Simulation summary

We ran r²SCAN on Mn₃NRh antiperovskite and found that its volume per atom is 12.1 Å³ per atom. Experiment gives it a volume of 12.21 Å³/atom (diffraction).